Computed values

| crystal | symmetry | method | theoretical Eg^dir [eV] | theoretical Eg (with SOC) [eV] | crystal density [g/cm^3] | energy above the convex hull of competing phases [meV per atom] | measured |
|---|---|---|---|---|---|---|---|
| HfO2 | C2/m | PBE0 | 6.65 | 6.65 | 8.91 | 69 | HfO2 (monoclinic, P21/c): smallest direct gap = 5.61 eV (powder, 300 K, diffuse reflectance); HfO2 (phase not stated): band gap = 6.0 eV (gate oxide), density = 10.2 g/cm³ |